First-principles data

GeSi2 (P3m1) | PET-MAD-S 1.6 (machine-learned potential) | mean atomic volume: 21 A^3/atom
PbSi5 (Fmm2) | r2SCAN meta-GGA | mean atomic volume: 24 A^3/atom
aluminum(II) oxide (Imm2), under biaxial strain of -1% in the (010) plane | DFT (PBEsol) | mean atomic volume: 14 A^3/atom
GaIn3SbAs3 (R3m), at 4 gigapascals | DFT (PBEsol) | mean atomic volume: 27 A^3/atom
AlAuHf2 (I4/mmm) | r2SCAN meta-GGA | mean atomic volume: 19 A^3/atom
Pt2VTi3Si3 (P3m1) | MACE-MPA-0 (machine-learned potential) | mean atomic volume: 17 A^3/atom
Lu2OS2 (P21/c), at 10 gigapascals | DFT (PBEsol) | mean atomic volume: 16 A^3/atom
tetragonal urea (CH4N2O) | DFT-LDA | mean atomic volume: 8 A^3/atom [measured: volume = 9.11 Å³/atom (293 K, diffraction)]
TiBi2CaO6 (R3) | DFT (PBEsol) | mean atomic volume: 14 A^3/atom
Cr4CN (I-4m2) | r2SCAN meta-GGA | mean atomic volume: 10 A^3/atom
Sb2Se2S (R3m) | r2SCAN+rVV10 | mean atomic volume: 26 A^3/atom
LuTlTe2 (P63/mmc) | MACE-MPA-0 (machine-learned potential) | mean atomic volume: 35 A^3/atom